Computed values

We ran DFT (LDA) on SnSi<sub>2</sub>O<sub>6</sub> (C222) and found that its lattice parameter a is 5.172 angstrom, its b is 9.440 angstrom, its c is 5.832 angstrom, its mass density is 3.159 g/cm3 and its nearest-neighbor distance averaged over all atoms is 1.641 angstrom.
When intermetallic Ag<sub>7</sub>In<sub>3</sub> (P3m1) (+1.6% uniaxial strain along [0001]) is calculated with LDA (VWN), the DOS near E<sub>F</sub> (about ±0.2 eV) is 0.342 states/eV per atom.
We ran PET-OMat-S (machine-learned potential) on InAlN<sub>2</sub> (indium aluminum nitride) (P3m1) and found that its elastic constant C<sub>44</sub> is 69.16 GPa.
We ran DFT (LDA) on α-Ge<sub>3</sub>N<sub>4</sub> (-2% biaxial strain in the (0001) plane) and found that its average electron effective mass is 0.29 m₀.
We ran PBE+D3 on BiSbTe<sub>3</sub> (R3m) and found that its volume is 33.9 Å^3/atom.
We ran WC on MgSiSb<sub>2</sub> (R-3m) and found that its DOS near E<sub>F</sub> (about ±0.2 eV) is 0.552 states/eV per atom and its mean Fermi velocity ⟨v<sub>F</sub>⟩ is 6.947 10⁵ m/s.
We ran SevenNet-l3i5 (machine-learned potential) on Cu<sub>2</sub>CdSnTe<sub>2</sub>S<sub>2</sub> (Fmm2) (+3% biaxial strain in the (001) plane) and found that its ΔE vs. the undeformed cell is 6.591 meV per atom and its average in-plane stress (tensile positive) is 1.337 GPa.
We ran DFT-HSE06 on NaAlSSe (R3m) (on the lattice of AgAlSSe) and found that its theoretical electronic band gap is 2.19 eV.
When Zn<sub>3</sub>In<sub>2</sub>Si<sub>3</sub>N<sub>8</sub> (Pm) (-1% uniaxial strain along [100]) is calculated with DFT (LDA), the average electron effective mass is 0.26 m₀.
When SnZnSeTe (P3m1) is calculated with WC, the volume is 32.9 Å^3/atom.
When SnSiO<sub>4</sub> (Pmmm) is calculated with PBE+D3(BJ), the direction-averaged hole mass m<sub>h</sub> (harmonic mean) is 1.763 m₀.
When WTa (P21/m) is calculated with MACE-MPA-0 (machine-learned potential), the volume is 17.1 Å^3/atom.
We ran DFT-PBE on KLuS<sub>2</sub> (potassium lutetium sulfide) (R-3m) (at 2 GPa) and found that its relative change in volume ΔV/V<sub>0</sub> is -3.959 %.
When intermetallic Ti<sub>2</sub>V<sub>3</sub>Mo<sub>3</sub> (Pmm2) is calculated with PET-OMat-S (machine-learned potential), the enthalpy of formation is -0.05 eV atom⁻¹.
When VW<sub>2</sub>MoS<sub>8</sub> (vanadium tungsten molybdenum sulfide) (P3m1) (at 1 GPa) is calculated with PBE+D3(BJ), the lattice parameter a is 3.141 angstrom, the c is 23.63 angstrom, the mass density is 6.340 g/cm3 and the nearest-neighbor distance averaged over all atoms is 2.386 angstrom.
We ran WC on HfTiO<sub>4</sub> (hafnium titanium oxide) (P2/c) (-0.8% biaxial strain in the (001) plane) and found that its theoretical minimum vertical band gap is 3.127 eV.
When CaLaCo2O6 (Fm-3m) is calculated with DFT-PBE, the magnetic moment per atom is 0.39 μB per atom.
When TaNbC<sub>2</sub> (tantalum niobium carbide) (R-3m) is calculated with DFT-PBEsol, the DOS near E<sub>F</sub> (about ±0.2 eV) is 0.340 states/eV per atom, the mean Fermi velocity ⟨v<sub>F</sub>⟩ is 7.467 10⁵ m/s, the Hill shear modulus is 221.1 GPa, the Young's modulus E in the Hill approximation is 542.8 GPa, the elastic constant C<sub>11</sub> is 611.5 GPa and the elastic constant C<sub>12</sub> is 172.5 GPa.
We ran DFT-r2SCAN on CaC2 (I4/mmm) and found that its volume is 15.9 Å^3/atom. Measurements on CaC2 (P-1) find a volume of 16.32 Å³/atom (diffraction).
When AuBiH<sub>4</sub> (gold bismuth hydride) (Cmmm) (at 1 GPa) is calculated with rev-vdW-DF2, the DOS near E<sub>F</sub> (about ±0.2 eV) is 0.238 states/eV per atom.
When Rb<sub>6</sub>PAs (P-6m2) is calculated with PET-OMat-S (machine-learned potential), the bulk modulus B<sub>0</sub> is 11 GPa.
We ran GW (G₀W₀@PBE) on WZ InP and found that its theoretical electronic band gap is 1.06 eV. Measurements on InP (P63mc) find a band gap of 1.42 eV (nanostructure, 300 K, photoluminescence).
We ran PBE+D3(BJ) on hexagonal ReMo3S8 (No. 187) (at 1.5 GPa) and found that its volume is 16.7 Å^3/atom.
When an isolated sheet of GeBiSbTe4 (+3% uniaxial strain along a shortest lattice vector) is calculated with SevenNet-l3i5 (machine-learned potential), the ΔE vs. the undeformed cell is 3.259 meV per atom and the uniaxial stress as force per unit width (positive for tension) is 1.503 N/m.